Simulation summary

RbO3Cl (R3m) | r2SCAN meta-GGA | lattice parameter a: 6.078 Å | crystal density: 3.239 g/cm3 | mean nearest-neighbour distance: 1.808 Å [lab value: a = 6.092, c = 8.173 Å (diffraction), density 3.19 g/cm³ (298 K)]
rock-salt CdSe | RPBE | average Fermi velocity: 3.952 10⁵ m/s
CaHfSb₂S₂ (P4mm) | PET-MAD-S 1.6 (machine-learned potential) | formation energy per atom: -1.14 eV per atom
BaCaRu2O6 (Imm2), on the lattice of BaSrRu2O6 | GGA-PBE | calculated Eg: 0.00 eV
SnSi₂Ge₃ (Cc), biaxially strained by +1.5% in the (001) plane, cell otherwise fixed | r2SCAN meta-GGA | harmonic average of the effective mass of holes over crystal directions: 0.102 mₑ | strain energy per atom: 5.730 meV atom⁻¹ | half-trace of the in-plane stress tensor (compression negative): 2.673 GPa
PbSiCl₆ (C2), -1.2% uniaxial strain parallel to [100] | RPBE+D3 | calculated Eg: 3.55 eV
SrPbSn₂O₆ (Pmm2) | MACE-MPA-0 (machine-learned potential) | V/N: 14.1 Å3/atom
alpha-quartz SiO2 (P3221) | GGA-PBEsol | lowest Γ-point phonon frequency excluding acoustic modes (imaginary reported as negative): 121.5 1/cm | relative permittivity εr (electronic contribution, averaged over directions): 2.482 | long-wavelength refractive index n∞ averaged over polarisation directions: 1.575 | optical anisotropy Δn (ne − no): 0.010 [lab value: electronic permittivity 2.4 (α-quartz), refractive index 1.54 (quartz, natural), size of the birefringence 0.0093 (quartz, single crystal, at 486 nm)]
CdIn₂GeO₆ (P-6m2), under an applied pressure of 16 GPa | SCAN | N(E) within ~0.2 eV of EF: 0.081 states/eV per atom
GaAlO3 (Cm), -1.5% biaxial strain in the (001) plane | GGA-PBEsol | electron effective mass m*: 0.32 mₑ
IrAgCu (P3m1), cell parameters taken from CoAgCu | GGA-PBEsol | mean nearest-neighbour distance: 2.557 Å | ⟨dNN⟩ (Ir site, 12-fold coordination): 2.651 Å
Pb3Ti2SnO9 (Pm), +1.6% uniaxial strain along [010] | MACE-MPA-0 (machine-learned potential) | strain energy per atom: 1.309 meV atom⁻¹ | uniaxial stress σ (positive in tension): 1.790 GPa